Calculated properties

| compound | space group | system | experimental value | theory | remark | result |
|---|---|---|---|---|---|---|
| wurtzite-derived N3PZn2 | - | Sb_P, doped with 12.5% antimony | undoped N3PZn2 (Cmc21): band gap 3.7 eV (powder, diffuse reflectance) | r2SCANh | doubtful: the cell isn't fully relaxed | calculated maximum gap around the Fermi energy 3.383 eV; calculated electronic gap between occupied and empty levels 3.383 eV |
| Be2Hf | P6/mmm | As_Be, 1 of 24 replaced | - | GGA-PBEsol | - | mean density of states in a window of roughly ±0.4 eV centred on EF 0.511 states/eV per atom |
| Al4Co2NiRu | P4/mmm | - | - | MVS | - | mean density of states in a window of roughly ±0.4 eV centred on EF 0.470 states/eV per atom; spin polarisation near the Fermi level -6.79 %; maximum site-projected spin moment 0.383 Bohr magnetons |
| C3Nb3Zr | R3m | Ti_Zr, 1 of 4 replaced | - | MACE-MPA-0 (machine-learned potential) | - | substitution energy E_sub -0.17 eV |
| CsYMnBr6 | P312 | (11-20) surface, 10.5 Å film | - | r²SCAN | - | maximum site-projected spin moment 4.602 Bohr magnetons |
| AgIn4La5(110) | P4/mmm | slab thickness = 5.2 Å | - | r²SCAN | - | work function Φ 2.74 eV |
| BiO3Y | R-3 | - | - | MACE-MPA-0 (machine-learned potential) | - | atomic volume 16.1 A^3/atom |
| Si7Zr10 | P-31m | neutral C_i, simulation box of 34 atoms | - | r2SCAN+D3(BJ) | - | mean density of states in a window of roughly ±0.4 eV centred on EF 0.559 states/eV per atom |
| stannite Cu2GeHgS4 | - | Cd_Ge, 1 of 4 replaced | - | GGA-PBEsol | - | calculated electronic gap between occupied and empty levels 0.000 eV |
| Al6FeGa2(10-10) | P-62m | slab thickness = 18.2 Å | - | MS-B86bl | - | magnetization M 0.08 Bohr magnetons per atom |
| cubic Laves phase Ni2Yb | - | neutral Yb_Ni, simulation box of 24 atoms | - | GGA-PBEsol | doubtful | mean density of states in a window of roughly ±0.4 eV centred on EF 4.832 states/eV per atom |
| Cu2Ti3W | P4/mmm | Pd_Cu, doped with 25% palladium | - | DFT-LDA | - | mean density of states in a window of roughly ±0.4 eV centred on EF 1.046 states/eV per atom |
| Pt6Zn8Al | R-3 | neutral C interstitial, 30-atom cell, from the pure elements | - | r²SCAN | - | formation energy E_f 2.77 eV |
| divanadium nitride | P4_2/mnm | - | - | vdW-DF-cx | - | mean density of states in a window of roughly ±0.4 eV centred on EF 0.833 states/eV per atom |
| Au8Pd2Y(100) | C2/m | slab thickness = 21.6 Å | - | WC | - | work function Φ 4.74 eV |
| Cd2Hg2S2SeTe | Amm2 | - | - | PET-OMat-S (machine-learned potential) | - | S-wave velocity of the polycrystalline material 1.493 km s⁻¹; elastic-constant Debye temperature TD 161.1 K |